Compound & Space group & Functional & Result & experiment \\
\hline
intermetallic LaIr₂ & Fd3̄m & HSE06 & length of lattice vector a 7.669 Å & a = 7.688 Å (C15 Cu2Mg type) \\
RbBO2 & R-3c & r2SCAN & length of lattice vector a 13.178 Å; cell parameter along the c axis 7.719 Å & a = 13.21, c = 7.78 Å \\
sillenite Bi₁₂O₂₀Ti & - & PBE & length of lattice vector a 10.356 Å & a = 10.177 Å (sillenite, single crystal) \\
ZnAs & Pbca & PBE & length of lattice vector a 5.754 Å; unit cell dimension b 7.323 Å; cell parameter along the c axis 7.643 Å & a = 5.679, b = 7.277, c = 7.559 Å (powder, X-ray diffraction, on the paper's own axes) \\
α-divanadium carbide & - & BEEF-vdW & length of lattice vector a 4.545 Å; unit cell dimension b 5.746 Å; cell parameter along the c axis 5.027 Å & a = 4.57, b = 5.742, c = 5.026 Å (diffraction, on the paper's own axes) \\
NbI5 & P-1 & HSE06 & length of lattice vector a 7.533 Å; unit cell dimension b 8.302 Å; cell parameter along the c axis 10.851 Å; lattice angle α 110.94 deg; beta 91.52 deg; unit cell angle ∠(a, b) 115.14 deg & a = 7.591, b = 10.322, c = 6.977 Å (X-ray diffraction, on the paper's own axes) \\
Rb3Ta2AsS11 & Cc & HSE06 & length of lattice vector a 14.636 Å; unit cell dimension b 13.391 Å; cell parameter along the c axis 9.859 Å; beta 97.90 deg & - \\
karrooite (MgTi2O5) & Cmcm & optB88-vdW & length of lattice vector a 3.742 Å; unit cell dimension b 9.772 Å; cell parameter along the c axis 10.071 Å & a = 3.745, b = 9.749, c = 9.991 Å (powder XRD, on the paper's own axes) \\